Simulation summary

SrHfV2O8 (space group P-3m1, No. 164), v_O⁰ (1-fold site), 36 atoms per supercell
functional: DFT-LDA
M_tot per cell: 2 μB
maximum local spin moment: 1.724 μB

hexagonal WO3 (space group P6/mmm, No. 191)
functional: DFT (r2SCAN)
calculated widest gap in the density of states around EF: 0.969 eV
calculated gap between the highest occupied and lowest unoccupied levels: 0.969 eV
measured: WO3 (P6/mmm): band gap 2.81 eV (nanostructure, UV-vis diffuse reflectance)

SrRhCoSi2 (space group I-4m2, No. 119)
functional: DFT (PBEsol)
calculated bandgap energy: 0.00 eV

CuSnSb (space group F-43m, No. 216), Cd_Cu, 1 out of 8
functional: hybrid DFT (HSE06)
calculated gap between the highest occupied and lowest unoccupied levels: 0.000 eV